formula & space group & case & theory & volume [Å³ per atom] & experimental value \\
\hline
Pb2Bi & P6/mmm & - & RPBE+SOC & 34.2 & - \\
rhombohedral Zr$_{5}$CN$_{4}$ & R-3m & at 2 GPa & PBEsol & 11.9 & - \\
hexagonal GaB$_{5}$N$_{6}$ & P-62m & -0.8% biaxial strain in the (11-20) plane & r2SCAN+D3(BJ) & 9.4 & - \\
tetragonal Cr$_{2}$YRbO$_{6}$ & P4/mmm & -1.2% uniaxial strain along [100] & MACE-MPA-0 (machine-learned potential) & 11.6 & - \\
Cu2Fe2PAs & P4mm & - & PET-OMat-S (machine-learned potential) & 12.5 & - \\
Ca4AsNbS8 & C2/m & - & PBE & 23.6 & - \\
open-framework silicon (Si24) & - & - & PBE & 22.0 & Si (Fd-3m): volume 20.02 Å³/atom (diffraction) \\
cubic SnZn$_{2}$Ag & F-43m & - & RPBE & 20.2 & - \\
triclinic VNb$_{2}$ScB$_{4}$ & P1 & P1 order with 59% unlike pairs & PBE & 11.2 & - \\
monoclinic indium monoselenide & - & - & PET-MAD-S 1.6+D3(BJ) (machine-learned potential) & 26.9 & - \\
rhombohedral Cd$_{2}$SeTe & R-3m & - & PBEsol & 24.7 & - \\
CuAu-ordered GaInSb$_{2}$ & P-4m2 & -2% uniaxial strain along [110] & PET-OMat-S (machine-learned potential) & 33.0 & - \\